Crystal & Space group & System & Functional & Remark & Result & experiment \\
\hline
Bi2(TeO3)3 & P63/m & - & r²SCAN & - & cell volume per atom 19.4 A^3/atom & - \\
B2 TiOs & Pm-3m & (110) surface & r²SCAN & on (110), with the saddle 0.63 eV below the gas & E_a(N2(g) dissociative adsorption, r2SCAN) 0.00 eV & - \\
Sr2NiFeO6 & Fm-3m, #225 & - & r²SCAN+U & - & magnetization M 0.47 μB per atom & SrFe0.5Ni0.5O3 (alloy, Pm-3m): saturation moment per atom = 0.36 μB (5 K, SQUID magnetometry) \\
10-micron 2H-C at a doping level of 2e15/cm³ & - & - & Quantum ESPRESSO (PBE) & - & breakdown voltage 2720 V; peak electric field at breakdown 3.04 MV/cm; threshold energy for hole-initiated impact ionization 6.40 eV & - \\
Mg2HfTa6O11 & P-3m1, #164 & - & r²SCAN & - & bulk modulus B 211 GPa & - \\
Ga-doped Si (10^18.8 cm⁻³) grown at 950 °C & - & - & VASP (PBEsol with hybrid band edges) & - & log₁₀ of the free-hole density n_h in cm⁻³ 18.71; E_A − E_V 0.0431 eV; log10 of the compensating charge concentration in cm⁻³ 12.44; log10 of the solid solubility limit in atoms/cm³ 19.59 & - \\
Tb5Ni2Sb & I4/mcm & interstitial H & r²SCAN & 4f moments left out & binding energy for single-H insertion 1.07 eV; volume change on inserting one H atom 1.8 Å³; change in total cell magnetisation on addition of one hydrogen atom 0.00 μB & - \\
Be-doped GaAs (10^19.65 cm⁻³) grown at 850 °C with an anion share of 0.5 & - & - & our DFT code (r²SCAN) & in holes, at the solubility limit & log10 of the doping limit in cm⁻³ 20.64 & - \\
yttrium oxyfluoride (YOF) & R-3m, #166 & - & HSE06 & - & computed band gap 6.52 eV & band gap = 7.2 eV (powder) \\
C15 LaRh2(111) slab & - & - & r²SCAN & - & vacuum work function 2.69 eV & - \\
Ba2Bi2O5 & C2/c, #15 & - & r²SCAN+rVV10 & - & magnetization M 0.00 μB per atom & - \\
K3Nb3O6(BO3)2 & P31m, #157 & - & r²SCAN & - & enthalpy of formation -2.75 eV per atom & - \\
MgMoO3 & C2/m, #12 & - & r²SCAN & - & calculated density 5.26 g/cm^3; energy above the convex hull of competing phases 149 meV atom⁻¹; atomisation energy per atom 5.48 eV per atom; density of states at the Fermi level 0.08 per eV per atom & - \\
Si: silicon with 1 As, 2 N and 1 H added, in charge state +1, structure e99c95 & - & - & r²SCAN & - & total energy change from the initial state -0.87 eV & - \\
BaRh(10-10) slab & P6_3/mmc, #194 & - & r²SCAN & - & surface formation energy 0.59 J/m2 & - \\
Zn4P6N12S & I-43m, #217 & - & r²SCAN & - & cell volume per atom 11.9 A^3/atom & - \\